* SnPbAg₂I₆ (space group R3): r2SCAN+rVV10 atomic volume 37.9 Å³ per atom
* CaSrI₃ (space group Cmc2₁): r2SCAN+rVV10 atomic volume 37.3 Å³ per atom
* Bi₂Mg₂Ca (space group P-3m1): r²SCAN atomic volume 30.1 Å³ per atom; vs lab value: volume = 29.57 Å³/atom (173 K, diffraction)
* sulvanite Cu3NbS4 (space group P-43m): r2SCANh atomic volume 20.8 Å³ per atom; vs lab value: volume = 20.80 Å³/atom (294 K, diffraction)